HSE06 hybrid DFT predicts that B₂Co₂Y in Fddd has a calculated E_gap of 0.00 eV.
r2SCAN meta-GGA predicts that CaAlTaO5 in C2/c has a total (electronic + ionic) dielectric constant of 27.2.
DFT-LDA predicts that MgSnTe in F-43m has an E_f of 0.08 eV atom⁻¹.
HSE06 hybrid DFT predicts that CuHf in Cmme has a calculated E_gap of 0.00 eV.
HISS predicts that Sc6WO12 in R-3 has a mean atomic volume of 11.2 A^3/atom. In experiments on Sc6WO12 (R-3), the volume is 11.66 Å³/atom (diffraction).
BEEF-vdW predicts that Pt3Au in P4/mmm has a mean atomic volume of 16.6 A^3/atom.
PET-OMat-S+D3(BJ) (machine-learned potential) gives Ba4AsSe2I in P2/m a mean atomic volume of 38.1 A^3/atom.
r2SCAN meta-GGA gives CaCuIn₂ in Cmcm (at 1 GPa) a unit-cell edge length a of 4.399 angstrom, a b-axis length of 10.71 angstrom, a unit-cell parameter c of 7.391 angstrom, a ρ of 6.359 g/cm^3, a mean nearest-neighbour (NN) spacing of 2.771 angstrom and a minimum distance from In to its nearest neighbors of 2.687 angstrom. Experiment gives CaCuIn2 (Cmcm) a = 4.442, b = 10.68, c = 7.449 Å (diffraction, on the paper's own axes).